Calculated properties

At the AM05 level, full-Heusler Co₂FeSi shows an electronic DOS in a window of about ±0.4 eV centered on the Fermi energy of 1.154 states/eV per atom, a spin polarisation near the Fermi level of -67.09 % and a maximum spin magnetic moment on a single atom of 2.734 Bohr magnetons. Measurements on Co2FeSi (Fm-3m) find an ordered moment of 2.6 μB (L2_1 full Heusler, for Fe, 300 K, XMCD at L2).